L12 Pd₃Sn in Pm3̄m, cubic by WC → atomic volume 16 Å³ per atom [measured: volume = 15.61 Å³/atom (diffraction)]